Simulation summary

zincblende GaSb in F-43m, cubic, pressure: 2 GPa by r2SCAN+D4 => volume per atom 27.6 Å³ per atom
4H-ZnS in P63mc, hexagonal, -1% axial strain in the [11-20] direction by PBEsol => volume per atom 19.1 Å³ per atom [experimental value: unstrained ZnS (4-layer polytype, P63mc): volume = 19.81 Å³/atom (diffraction)]
SrZnF5 in C2/c, monoclinic by HSE06 => volume per atom 16.1 Å³ per atom
CsKBaMnBr6 in P3m1, trigonal by r2SCAN => volume per atom 40.9 Å³ per atom
Sn2GeSi5 in P-42m by r2SCAN => volume per atom 23.8 Å³ per atom
Ba2MgF6 in I4/mmm, tetragonal by PET-MAD-S 1.6 (machine-learned potential) => volume per atom 14.7 Å³ per atom
Ba3Au2Zn2As4 in P-3m1, trigonal, +3% axial strain in the [1-100] direction by M06-SX => volume per atom 26.6 Å³ per atom
HfPdAgAl in F-43m, cubic by sX-LDA => volume per atom 16.2 Å³ per atom
ScAgCuAl in F-43m, cubic by PET-MAD-S 1.6 (machine-learned potential) => volume per atom 16.3 Å³ per atom
La2YSnN in P4/mmm, tetragonal by PBEsol => volume per atom 24.3 Å³ per atom
NaTaOCl4 in C2, monoclinic by LDA => volume per atom 20.9 Å³ per atom
TaVGa in Imma, -1% biaxial strain in the (100) plane by HSE06 => volume per atom 14.9 Å³ per atom
SrNiSnGe2 in I4mm, tetragonal by r2SCAN => volume per atom 20.9 Å³ per atom
Ba2In3Sn in Cm, monoclinic by PET-OMAD-S (machine-learned potential) (remark: doubtful: it relaxed to a cell whose proportions differ from the given one's by over 8%) => volume per atom 31.5 Å³ per atom
Ti2HfVGe2 in P-4m2, tetragonal by vdW-DF3-opt2 => volume per atom 16.4 Å³ per atom
ordered Cd0.5Hg0.5Te in R3m, rhombohedral by PBEsol => volume per atom 34.3 Å³ per atom